Relaxed structures from a DFT study of interstitial Ag in La2O3 (Ia-3)

They can include metastable forms and reference structures, such as a clean host or a free molecule. Learned potentials proposed many of the starting structures, and made any amorphous part.

A periodic cell (AgLa32O48, charge -1), relaxed in DD-RSH-CAM:
81
Lattice="0 0 -11.3787 0 11.3787 0 11.3787 0 0" pbc="T T T"
La 5.73 11.336 -11.337
O 9.975 9.902 -10.455
O 4.125 1.434 -10.213
O 7.265 4.167 -10.226
O 1.608 7.158 -10.227
O 9.905 6.612 -9.973
O 10.228 1.608 -9.909
O 1.177 4.094 -9.93
O 6.612 7.09 -9.901
O 4.532 9.796 -9.88
O 7.187 1.157 -9.796
O 4.216 4.474 -9.796
O 1.519 10.227 -9.801
La 5.684 2.812 -8.873
La 0.064 8.548 -8.915
La 2.51 5.677 -8.553
La 3.18 0.012 -8.515
La 8.916 0.061 -8.519
La 8.15 5.621 -8.549
Ag 8.536 8.53 -8.534
La 0.004 2.875 -8.194
La 5.626 8.52 -8.151
O 1.472 1.212 -7.272
O 9.88 4.53 -7.27
O 4.169 6.841 -7.265
O 6.839 4.078 -7.157
O 1.157 7.271 -7.186
O 10.456 9.976 -7.164
O 4.513 1.593 -7.137
O 7.162 10.456 -7.092
O 1.564 4.253 -6.856
O 9.803 1.519 -6.841
O 4.079 9.91 -6.839
O 7.092 7.164 -6.61
La 0.011 0.041 -5.677
La 2.843 2.534 -5.682
La 8.515 3.177 -5.676
La 5.645 5.677 -5.678
La 11.338 5.728 -5.729
La 2.813 8.193 -5.684
La 5.676 0.011 -5.645
La 8.517 8.916 -5.625
O 7.271 1.472 -4.475
O 4.069 4.217 -4.485
O 9.796 7.186 -4.532
O 1.594 9.929 -4.513
O 10.213 4.123 -4.254
O 1.204 1.616 -4.218
O 4.477 7.272 -4.215
O 6.84 9.802 -4.168
O 4.216 1.204 -4.069
O 7.136 4.513 -4.095
O 1.435 6.853 -4.125
O 9.91 10.227 -4.08
La 5.68 2.843 -3.153
La 0.012 8.552 -3.18
La 8.874 5.684 -2.876
La 2.534 0.006 -2.842
La 8.194 0.002 -2.813
La 3.154 5.681 -2.845
La 0.008 2.843 -2.535
La 5.676 8.515 -2.508
O 9.931 1.174 -1.594
O 1.471 4.483 -1.619
O 7.158 6.84 -1.609
O 4.253 10.213 -1.562
O 4.484 4.07 -1.471
O 10.226 7.265 -1.519
O 1.211 9.794 -1.471
O 6.854 1.563 -1.435
O 1.618 1.469 -1.203
O 9.797 4.215 -1.213
O 4.094 7.137 -1.175
O 7.273 9.879 -1.156
La 8.548 8.15 -0.063
La 0.042 0.011 -0.01
La 8.552 2.508 -0.014
La 2.846 3.152 -0.008
La 5.678 5.646 -0.011
La 0.011 5.676 -0.042
La 2.876 8.874 -0.003

A periodic cell (AgLa32O48, charge -2, net moment 1 μB), relaxed in DD-RSH-CAM:
81
Lattice="0 0 -11.3787 0 11.3787 0 11.3787 0 0" pbc="T T T"
La 2.866 8.873 -11.373
La 5.774 11.291 -11.293
O 10.014 9.87 -10.484
O 4.135 1.427 -10.204
O 7.263 4.166 -10.247
O 1.606 7.145 -10.23
O 9.87 6.582 -10.015
O 10.23 1.604 -9.922
O 1.18 4.079 -9.935
O 6.58 7.05 -9.866
O 4.49 9.788 -9.874
O 7.192 1.198 -9.79
O 4.211 4.464 -9.798
O 1.521 10.247 -9.804
La 5.693 2.822 -8.873
La 0.047 8.532 -8.893
La 2.516 5.674 -8.553
La 3.172 0.013 -8.514
La 8.895 0.045 -8.535
La 8.172 5.64 -8.533
Ag 8.535 8.531 -8.532
La 11.373 2.865 -8.193
La 5.642 8.534 -8.173
O 1.477 1.223 -7.269
O 9.875 4.489 -7.278
O 4.167 6.819 -7.262
O 1.199 7.278 -7.192
O 10.487 10.016 -7.201
O 4.509 1.607 -7.132
O 6.837 4.082 -7.145
O 7.197 10.483 -7.052
O 1.554 4.26 -6.863
O 9.804 1.52 -6.82
O 4.082 9.921 -6.837
O 7.052 7.197 -6.581
La 11.292 5.774 -5.775
La 0.008 0.044 -5.682
La 2.837 2.543 -5.681
La 8.515 3.172 -5.675
La 5.643 5.681 -5.681
La 2.824 8.192 -5.693
La 5.682 0.007 -5.643
La 8.533 8.893 -5.641
O 7.268 1.476 -4.466
O 4.065 4.216 -4.48
O 9.789 7.192 -4.489
O 1.608 9.934 -4.509
O 10.204 4.133 -4.26
O 1.208 1.621 -4.217
O 4.467 7.268 -4.21
O 6.819 9.803 -4.167
O 4.216 1.208 -4.065
O 7.133 4.509 -4.08
O 1.428 6.861 -4.135
O 9.921 10.229 -4.083
La 0.014 8.552 -3.174
La 5.681 2.837 -3.144
La 3.144 5.679 -2.851
La 8.875 5.693 -2.865
La 2.544 0.008 -2.837
La 8.193 11.373 -2.823
La 0.008 2.85 -2.545
La 5.674 8.514 -2.514
O 9.935 1.178 -1.609
O 1.472 4.479 -1.623
O 7.146 6.837 -1.605
O 4.259 10.205 -1.554
O 4.481 4.066 -1.471
O 10.248 7.263 -1.52
O 1.222 9.797 -1.477
O 6.863 1.554 -1.428
O 1.623 1.47 -1.208
O 9.8 4.21 -1.222
O 4.08 7.132 -1.179
O 7.279 9.874 -1.199
La 0.045 0.006 -0.008
La 8.553 2.515 -0.013
La 2.851 3.143 -0.008
La 5.681 5.644 -0.006
La 0.006 5.68 -0.045
La 8.534 8.173 -0.046

A periodic cell (AgLa32O48, charge -3), relaxed in DD-RSH-CAM:
81
Lattice="0 0 -11.3787 0 11.3787 0 11.3787 0 0" pbc="T T T"
La 2.859 8.875 -11.374
La 5.806 11.26 -11.261
O 10.064 9.819 -10.537
O 7.254 4.158 -10.273
O 4.139 1.425 -10.187
O 1.601 7.139 -10.23
O 9.811 6.527 -10.07
O 10.23 1.599 -9.928
O 1.179 4.067 -9.94
O 4.462 9.778 -9.873
O 7.194 1.226 -9.781
O 4.202 4.453 -9.802
O 6.517 6.993 -9.806
O 1.53 10.275 -9.818
La 5.693 2.828 -8.876
La 0.039 8.528 -8.873
La 2.518 5.672 -8.551
La 3.17 0.014 -8.515
La 8.878 0.03 -8.544
La 8.189 5.652 -8.525
Ag 8.54 8.526 -8.527
La 11.374 2.859 -8.192
La 5.653 8.539 -8.194
O 1.487 1.233 -7.264
O 9.873 4.458 -7.285
O 10.553 10.075 -7.264
O 4.159 6.79 -7.249
O 1.229 7.289 -7.195
O 4.509 1.62 -7.127
O 6.837 4.087 -7.139
O 7.255 10.537 -6.998
O 1.548 4.263 -6.88
O 9.813 1.528 -6.793
O 4.088 9.927 -6.837
O 7.002 7.249 -6.528
La 11.259 5.809 -5.808
La 0.008 0.05 -5.683
La 2.836 2.555 -5.682
La 8.515 3.17 -5.673
La 5.638 5.682 -5.679
La 2.831 8.19 -5.692
La 5.683 0.008 -5.64
La 8.535 8.872 -5.648
O 7.263 1.485 -4.457
O 4.058 4.218 -4.47
O 9.777 7.194 -4.457
O 1.62 9.939 -4.509
O 10.188 4.139 -4.262
O 1.217 1.63 -4.22
O 4.459 7.263 -4.201
O 6.792 9.812 -4.16
O 4.218 1.218 -4.059
O 7.127 4.509 -4.065
O 1.427 6.878 -4.138
O 9.925 10.229 -4.091
La 0.016 8.552 -3.172
La 5.681 2.835 -3.134
La 3.134 5.68 -2.851
La 8.876 5.692 -2.858
La 2.555 0.007 -2.838
La 8.19 11.374 -2.829
La 0.007 2.853 -2.555
La 5.673 8.514 -2.515
O 9.94 1.179 -1.623
O 1.47 4.471 -1.629
O 7.141 6.837 -1.596
O 4.261 10.189 -1.55
O 4.471 4.058 -1.469
O 10.276 7.254 -1.528
O 1.23 9.802 -1.487
O 6.879 1.549 -1.427
O 1.63 1.469 -1.219
O 9.803 4.202 -1.231
O 4.069 7.127 -1.179
O 7.288 9.873 -1.228
La 0.05 0.005 -0.01
La 8.551 2.516 -0.015
La 2.852 3.133 -0.007
La 5.68 5.637 -0.005
La 0.004 5.679 -0.049
La 8.53 8.193 -0.036

A periodic cell (AgLa32O48, charge +3, net moment 2 μB), relaxed in DD-RSH-CAM:
81
Lattice="0 0 -11.3787 0 11.3787 0 11.3787 0 0" pbc="T T T"
O 7.248 4.235 -10.269
O 4.121 1.468 -10.229
O 1.587 7.145 -10.206
O 9.618 9.85 -10.037
O 10.204 1.577 -9.928
O 1.182 4.1 -9.922
O 7.049 7.454 -9.862
O 4.486 9.783 -9.938
O 7.147 1.206 -9.795
O 4.236 4.545 -9.835
O 1.458 10.257 -9.837
O 9.859 7.039 -9.618
La 5.659 2.848 -8.89
La 0.199 8.541 -8.847
La 3.177 0.031 -8.554
La 8.236 5.494 -8.554
La 8.845 0.188 -8.532
La 2.526 5.652 -8.532
Ag 8.541 8.53 -8.543
La 0.044 2.834 -8.196
La 5.505 8.52 -8.238
O 7.222 10.022 -7.468
O 1.467 1.137 -7.252
O 9.935 4.476 -7.291
O 4.246 6.804 -7.25
O 4.522 1.582 -7.164
O 6.878 4.105 -7.158
O 10.033 9.607 -7.225
O 1.218 7.278 -7.148
O 7.463 7.21 -7.049
O 1.582 4.214 -6.858
O 4.116 9.916 -6.881
O 9.834 1.447 -6.817
La 5.64 0.026 -5.671
La 2.845 2.504 -5.704
La 8.553 3.167 -5.664
La 5.67 5.63 -5.669
La 0.003 5.689 -5.701
La 2.86 8.183 -5.66
La 0.037 0.024 -5.642
La 8.53 8.835 -5.508
O 7.25 1.457 -4.559
O 4.148 4.228 -4.556
O 9.793 7.136 -4.488
O 1.592 9.909 -4.524
O 4.238 1.139 -4.15
O 1.149 1.544 -4.24
O 10.227 4.109 -4.226
O 4.557 7.239 -4.238
O 6.815 9.823 -4.248
O 7.162 4.512 -4.112
O 1.479 6.845 -4.124
O 9.926 10.192 -4.118
La 5.701 2.834 -3.191
La 0.041 8.519 -3.179
La 8.193 0.035 -2.861
La 3.189 5.691 -2.861
La 8.889 5.648 -2.847
La 2.514 11.37 -2.848
La 0.002 2.848 -2.516
La 5.662 8.542 -2.528
O 9.92 1.171 -1.595
O 1.465 4.544 -1.558
O 7.156 6.868 -1.59
O 4.224 10.216 -1.584
O 6.855 1.573 -1.481
O 4.554 4.138 -1.467
O 10.267 7.237 -1.46
O 1.147 9.821 -1.469
O 1.556 1.454 -1.151
O 4.111 7.151 -1.184
O 7.289 9.925 -1.22
O 9.832 4.225 -1.149
La 8.551 8.225 -0.201
La 5.666 5.658 -0.065
La 0.034 0.053 -0.039
La 8.529 2.515 -0.044
La 2.858 3.178 -0.005
La 0.063 5.655 -0.037
La 2.845 8.877 -0.047
La 5.7 11.372 -0.007

A periodic cell (AgLa32O48, charge +1), relaxed in DD-RSH-CAM:
81
Lattice="0 0 -11.3787 0 11.3787 0 11.3787 0 0" pbc="T T T"
O 4.122 1.487 -10.231
O 7.26 4.23 -10.228
O 1.633 7.191 -10.23
O 9.822 9.938 -10.228
O 10.248 1.576 -9.916
O 1.114 4.198 -9.888
O 9.906 6.926 -9.86
O 6.841 7.257 -9.915
O 4.558 9.821 -9.922
O 7.177 1.175 -9.813
O 4.243 4.519 -9.822
O 1.496 10.268 -9.82
La 5.7 2.828 -8.89
La 0.044 8.67 -8.909
La 3.228 0.007 -8.543
La 8.873 0.008 -8.542
La 2.634 5.697 -8.542
La 8.067 5.696 -8.543
Ag 11.098 5.7 -8.539
La 0.044 2.724 -8.176
La 5.7 8.566 -8.194
O 1.496 1.126 -7.265
O 4.243 6.872 -7.262
O 7.177 10.217 -7.273
O 4.557 1.572 -7.162
O 6.84 4.136 -7.169
O 9.907 4.466 -7.224
O 1.113 7.196 -7.197
O 10.247 9.817 -7.169
O 9.822 1.455 -6.856
O 1.634 4.204 -6.856
O 7.261 7.162 -6.858
O 4.121 9.906 -6.853
La 2.883 2.502 -5.691
La 8.532 3.177 -5.689
La 5.7 5.703 -5.668
La 2.853 8.198 -5.698
La 8.566 8.863 -5.704
La 0.018 11.374 -5.672
La 5.713 11.372 -5.685
La 0.074 5.633 -5.545
O 7.285 1.465 -4.532
O 4.133 4.232 -4.527
O 9.836 7.132 -4.531
O 1.603 9.912 -4.536
O 1.186 1.584 -4.23
O 10.212 4.087 -4.209
O 4.523 7.295 -4.242
O 6.89 9.794 -4.238
O 4.254 1.161 -4.111
O 7.162 4.526 -4.114
O 1.488 6.857 -4.092
O 9.934 10.214 -4.118
La 5.706 2.837 -3.182
La 0.013 8.562 -3.19
La 2.535 0.007 -2.852
La 8.214 0.007 -2.852
La 3.227 5.696 -2.854
La 8.863 5.697 -2.853
La 0.015 2.832 -2.515
La 5.708 8.555 -2.524
O 9.934 1.179 -1.59
O 1.489 4.538 -1.613
O 7.162 6.865 -1.59
O 4.255 10.229 -1.597
O 6.89 1.6 -1.468
O 4.523 4.1 -1.464
O 10.213 7.305 -1.496
O 1.186 9.807 -1.475
O 1.602 1.482 -1.169
O 9.835 4.261 -1.176
O 4.132 7.16 -1.18
O 7.285 9.928 -1.174
La 0.072 5.758 -0.158
La 0.018 0.019 -0.035
La 5.713 0.021 -0.022
La 8.566 2.529 -0.001
La 2.853 3.194 -0.008
La 5.7 5.692 -0.037
La 8.533 8.216 -0.018
La 2.884 8.891 -0.015

A periodic cell (AgLa32O48, charge +2, atomic moments summing to 0.9 μB), relaxed in r2SCAN:
81
Lattice="0 0 -11.3787 0 11.3787 0 11.3787 0 0" pbc="T T T"
La 8.547 2.514 -11.376
La 5.686 5.695 -11.373
La 11.361 11.377 -11.365
O 4.15 1.499 -10.274
O 7.277 4.225 -10.227
O 9.798 9.9 -10.185
O 1.748 7.205 -10.029
O 4.562 9.808 -10
O 10.225 1.563 -9.906
O 1.168 4.106 -9.912
O 6.894 7.277 -9.937
O 7.165 1.155 -9.82
O 4.236 4.505 -9.774
O 9.933 6.809 -9.823
O 1.539 10.047 -9.641
La 5.73 2.849 -8.877
La 11.219 8.481 -8.788
La 3.178 0.177 -8.588
La 8.85 0.022 -8.523
La 2.512 5.512 -8.483
La 8.219 5.669 -8.547
Ag 2.845 8.534 -8.536
La 5.851 8.588 -8.282
La 11.34 2.842 -8.193
O 4.152 7.022 -7.43
O 1.455 1.185 -7.297
O 4.523 1.583 -7.158
O 6.845 4.127 -7.163
O 9.904 4.536 -7.25
O 7.136 10.261 -7.248
O 1.128 7.261 -7.071
O 10.175 9.793 -7.133
O 3.943 9.863 -7.042
O 7.271 7.169 -6.885
O 9.793 1.465 -6.843
O 1.541 4.192 -6.796
La 5.677 0.016 -5.669
La 2.832 2.513 -5.668
La 8.523 3.176 -5.694
La 5.708 5.692 -5.705
La 8.526 8.865 -5.658
La 0.006 11.375 -5.696
La 11.353 5.676 -5.646
La 2.789 8.195 -5.541
O 7.223 1.451 -4.577
O 4.112 4.242 -4.571
O 9.765 7.15 -4.492
O 1.587 9.923 -4.497
O 4.541 7.263 -4.251
O 1.154 1.578 -4.217
O 10.182 4.08 -4.193
O 6.833 9.813 -4.241
O 4.219 1.168 -4.104
O 7.123 4.572 -4.149
O 9.913 10.226 -4.112
O 1.45 6.863 -4.05
La 5.689 2.857 -3.189
La 11.343 8.547 -3.147
La 8.212 0.015 -2.86
La 3.186 5.663 -2.851
La 2.504 0.027 -2.841
La 8.856 5.674 -2.83
La 0.002 2.832 -2.503
La 5.727 8.523 -2.545
O 1.472 4.523 -1.588
O 7.156 6.843 -1.58
O 4.241 10.207 -1.642
O 9.946 1.118 -1.543
O 6.887 1.61 -1.497
O 4.537 4.112 -1.474
O 10.236 7.256 -1.451
O 1.149 9.806 -1.44
O 4.103 7.146 -1.195
O 7.303 9.919 -1.199
O 1.579 1.447 -1.121
O 9.847 4.238 -1.115
La 2.902 8.873 -0.151
La 5.717 0.014 -0.045
La 2.859 3.177 -0.024
La 0.013 5.674 -0.022
La 8.543 8.204 -0.033

A periodic cell (AgLa32O48, atomic moments summing to 0.7 μB), relaxed in r2SCAN with forces of up to 0.12 eV/Å left:
81
Lattice="0 0 -11.3787 0 11.3787 0 11.3787 0 0" pbc="T T T"
La 5.669 5.71 -11.356
O 1.512 7.134 -10.313
O 4.111 1.496 -10.228
O 7.269 4.241 -10.219
O 9.765 9.914 -10.219
O 10.207 1.593 -9.919
O 1.16 4.074 -9.912
O 6.853 7.278 -9.896
O 4.623 9.869 -9.934
O 1.444 10.313 -9.865
O 7.152 1.18 -9.794
O 4.209 4.527 -9.79
O 9.886 6.839 -9.8
La 5.701 2.866 -8.87
La 11.293 8.525 -8.895
La 8.854 0.016 -8.538
La 3.206 0.088 -8.541
La 2.485 5.607 -8.526
La 8.214 5.675 -8.527
Ag 2.843 8.538 -8.534
La 11.369 2.827 -8.197
La 5.775 8.544 -8.173
O 1.481 1.165 -7.277
O 9.917 4.512 -7.272
O 7.183 10.231 -7.265
O 4.532 1.617 -7.155
O 4.245 6.757 -7.201
O 10.217 9.793 -7.171
O 6.862 4.099 -7.147
O 1.067 7.203 -7.132
O 9.803 1.45 -6.847
O 1.579 4.197 -6.838
O 7.305 7.156 -6.847
O 4.177 9.935 -6.755
La 5.706 0.012 -5.681
La 2.852 2.524 -5.673
La 8.536 3.162 -5.682
La 5.7 5.684 -5.673
La 11.373 5.673 -5.678
La 8.555 8.871 -5.68
La 0.023 11.358 -5.71
La 2.855 8.174 -5.602
O 7.29 1.468 -4.512
O 4.105 4.228 -4.509
O 9.787 7.148 -4.518
O 1.588 9.898 -4.527
O 1.159 1.577 -4.239
O 10.2 4.094 -4.222
O 4.541 7.266 -4.194
O 6.87 9.796 -4.227
O 4.233 1.173 -4.097
O 7.156 4.514 -4.091
O 1.465 6.848 -4.074
O 9.931 10.221 -4.114
La 5.698 2.847 -3.16
La 11.363 8.53 -3.164
La 2.511 0.01 -2.866
La 8.219 0.008 -2.846
La 3.178 5.68 -2.822
La 8.849 5.683 -2.841
La 11.37 2.845 -2.529
La 5.705 8.543 -2.523
O 9.913 1.177 -1.597
O 1.455 4.52 -1.59
O 7.138 6.85 -1.574
O 4.224 10.222 -1.613
O 6.869 1.599 -1.468
O 4.532 4.116 -1.45
O 10.2 7.273 -1.462
O 1.149 9.803 -1.493
O 1.585 1.464 -1.179
O 9.779 4.222 -1.176
O 4.102 7.171 -1.161
O 7.283 9.921 -1.17
La 2.837 8.895 -0.086
La 5.697 0.019 -0.011
La 11.368 0.008 -0.016
La 8.53 2.528 -0.008
La 2.84 3.168 -0.018
La 11.361 5.678 -0.004
La 8.516 8.2 -0.009
